DFT (PBEsol) run on CdSnO3 [R-3], R-3 order with 62% unlike pairs finished: V/N = 13.0 Å3/atom
DFT (PBEsol) run on Ru3Cu2Al5 [P2/m] finished: V/N = 13.1 Å3/atom
r2SCAN meta-GGA run on LaSn2BiO6 [R-3, no. 148], +1.5% [11-20] uniaxial strain finished: V/N = 16.7 Å3/atom
r2SCAN meta-GGA run on V2Sn [I4/mmm, no. 139] finished: V/N = 15.7 Å3/atom
DFT (PBEsol) run on Cs2LiCoC6N6 [Fm-3m, no. 225] finished: V/N = 17.6 Å3/atom
PET-MAD-S 1.6+D3(BJ) (machine-learned potential) run on CSe2 [P42/mnm, no. 136], 1.5 GPa finished: V/N = 25.9 Å3/atom
DFT (PBEsol) run on Na3Sc3Ga2N6 [P-6], -0.8% biaxial strain in the (0001) plane finished: V/N = 13.0 Å3/atom
r2SCAN meta-GGA run on ZrCo3Ge2Si2 [Pm, no. 6] finished: V/N = 13.7 Å3/atom
DFT (PBEsol) run on SrNiO3 [P63mc], -1.5% biaxial strain in the (11-20) plane finished: V/N = 11.6 Å3/atom
r2SCAN meta-GGA run on Lu2CN2O2 [P-3m1] finished: V/N = 13.2 Å3/atom
DFT (PBEsol) run on Sr2AuGa [Amm2, no. 38] finished: V/N = 29.5 Å3/atom
rigid-ion Morse (force field) run on CaIrO3-type Al2O3, 6 GPa finished: V/N = 7.9 Å3/atom; vs measured: Al2O3 (R-3c) at ambient pressure: volume 8.49 Å³/atom (diffraction)
r2SCAN meta-GGA run on A15 Mo3Si [Pm-3n], -3% biaxial strain in the (001) plane finished: V/N = 14.0 Å3/atom; vs measured: unstrained Mo3Si (Pm-3n): volume 14.61 Å³/atom (diffraction)
r²SCAN+rVV10 run on CoGeOS [P4/nmm, no. 129] finished: V/N = 16.8 Å3/atom
PET-OMat-S (machine-learned potential) run on γ''-NbNi3 [I4/mmm, no. 139] finished: V/N = 12.4 Å3/atom; vs measured: volume 12.14 Å³/atom (diffraction)
r2SCAN meta-GGA run on body-centered cubic Sn finished: V/N = 26.9 Å3/atom; vs measured: Sn (I41/amd): volume 27.06 Å³/atom (298 K, diffraction)
rev-vdW-DF2 run on W2VS4Se2 [P3m1, no. 156], magnetic ordering: ferromagnetic finished: V/N = 19.1 Å3/atom
DFT (PBEsol) run on Mg2ZnO3 [I4/mmm, no. 139], +0.5% (100) biaxial strain finished: V/N = 9.6 Å3/atom
MACE-MPA-0 (machine-learned potential) run on MgYPd5AsP [P4mm, no. 99] finished: V/N = 16.6 Å3/atom
PET-MAD-S 1.6 (machine-learned potential) run on K2CdSiTe4 [Fmm2, no. 42] finished: V/N = 33.0 Å3/atom
BEEF-vdW run on Ag4In3 [I4mm] finished: V/N = 22.1 Å3/atom
GFN1-xTB (tight binding) run on Al3PAs2 [I-4m2, no. 119] finished: V/N = 21.5 Å3/atom
r2SCAN meta-GGA run on ordered Zr0.5Ti0.5N [C2, no. 5], -4.5% (010) biaxial strain finished: V/N = 10.2 Å3/atom
DFT (PBEsol) run on Sr2S3 [P-1, no. 2] finished: V/N = 25.2 Å3/atom
r²SCAN+SOC run on SrAu2Zn2 [P4/nmm] finished: V/N = 21.1 Å3/atom
DFT (PBEsol) run on Au3CuS2 [I41/amd, no. 141] finished: V/N = 19.3 Å3/atom
PET-OMat-S (machine-learned potential) run on Pb3SnSeTe2S [C2, no. 5] finished: V/N = 32.0 Å3/atom
vdW-DF-cx run on GeF4 [C2/c, no. 15] finished: V/N = 15.3 Å3/atom; vs measured: GeF4 (I-43m): volume 16.50 Å³/atom (diffraction)
PET-OMat-S (machine-learned potential) run on TiSiO4 [Pmmm, no. 47], -1% (001) biaxial strain finished: V/N = 9.3 Å3/atom
DFT (PBEsol) run on AgTaNbSb3 [I212121, no. 24] finished: V/N = 20.4 Å3/atom
DFT (PBEsol) run on NbW4Mo2 [Cm], +3% biaxial strain in the (001) plane finished: V/N = 16.4 Å3/atom
rVV10+U run on Gd2Rh3Al [R-3m, no. 166], 7.5 GPa finished: V/N = 17.7 Å3/atom